Calculated properties

Compound  Symmetry  System  Functional  Remark  Result  measured
Hf$_{2}$OZr$_{2}$  #164  -  r2SCAN+rVV10  -  density ρ 9.93 g/cm3; energy above the lowest-energy combination of other phases 169 meV per atom; energy of cohesion 6.71 eV atom⁻¹; Fermi-level density of states 0.62 per eV per atom  -
sodium orthovanadate  #31  neutral O vacancy, O-rich growth conditions  r²SCAN  -  defect formation enthalpy ΔH$_{f}$ 5.19 eV  -
SiTi$_{3}$ (101) surface  #86  -  r²SCAN  -  surface energy 2.05 J/m²  -
BeMgTe$_{2}$ (102) surface  #122  -  r²SCAN  on (102), next to Be and Te  r²SCAN barrier height E$_{b}$ for dissociative chemisorption of gaseous H$_{2}$ 1.272 eV  -
RuS$_{24}$Ti$_{7}$  #1  -  r2SCAN+rVV10  -  density ρ 3.34 g/cm3; energy of cohesion 4.59 eV atom⁻¹  -
potassium sulfite (10-12) surface  #164  -  r²SCAN  -  surface energy 0.35 J/m²  -
Mg$_{3}$MoO$_{6}$  #146  -  r2SCAN, for its lowest face  -  specific surface energy 0.97 J/m²  -
Li$_{7}$Nb$_{12}$O$_{24}$  #2  -  r²SCAN  -  volume 10.9 Å³ per atom  -
potassium strontium vanadate  #62  -  HSE  -  theoretical band-gap energy 5.52 eV  -
AsGa$_{4}$Se$_{3}$  #139  -  r2SCAN+rVV10  -  density ρ 6.23 g/cm3; energy above the lowest-energy combination of other phases 255 meV per atom; energy of cohesion 3.27 eV atom⁻¹; Fermi-level density of states 0.27 per eV per atom  -
NiSb$_{2}$Zr$_{6}$ (11-21) surface  #189  NSP calculation  r²SCAN  -  surface energy 1.65 J/m²  -
calcium sulfate  #63  -  a hybrid's calculation of manganese's light (HSE06 ΔSCF on r2SCAN+U's structure, scaled to measurement)  -  photon energy of Mn(II) emission 2.194 eV  -
O$_{4}$Sc$_{4}$Te$_{3}$  #38  -  HSE  -  theoretical band-gap energy 0.00 eV  -
O$_{8}$SnZr$_{3}$  #215  -  G₀W₀@r2SCAN  -  bandgap calculated with G0W0 6.07 eV  -
CdSe$_{5}$Zn$_{4}$  #119  -  HSE06+D3  -  theoretical band-gap energy 2.22 eV  Cd0.2Zn0.8Se (alloy, zincblende, F-43m): band gap = 2.37 eV (film, 300 K, spectroscopic ellipsometry)
AgGaHg$_{2}$Te$_{4}$  #121  -  r²SCAN  -  density ρ 6.84 g/cm3; energy above the lowest-energy combination of other phases 3 meV per atom; energy of cohesion 2.23 eV atom⁻¹  -
Ho$_{2}$NiSi$_{3}$  #191  -  r²SCAN  -  bulk modulus B 115 GPa  -
Mg3ZnSe4  P-43m  -  r2SCAN+rVV10  -  bulk modulus B 54 GPa  -
IIrPr  #164  -  r2SCAN+D4  -  bulk modulus B 38 GPa  -
FeB-type TiSi  Pnma  interstitial He  r²SCAN  -  binding energy E$_{b}$ of one inserted He atom -3.85 eV; partial atomic volume of a single added He atom 7.2 Å³; change in total magnetic moment of the cell on adding one He atom 0.00 μ_B  -
ScHf  Pmma  -  r²SCAN  -  density ρ 8.01 g/cm3; energy above the lowest-energy combination of other phases 49 meV per atom; energy of cohesion 5.15 eV atom⁻¹; Fermi-level density of states 1.28 per eV per atom  -
CePtSi2  Cmcm  (150) surface  r²SCAN  -  surface energy 1.36 J/m²  -
O$_{4}$SnTi  #31  -  r²SCAN  -  magnetic moment per atom 0.00 μ_B/atom  -
Ba$_{7}$Bi$_{16}$O$_{48}$Sr  #162  -  HSE  -  theoretical band-gap energy 2.80 eV  -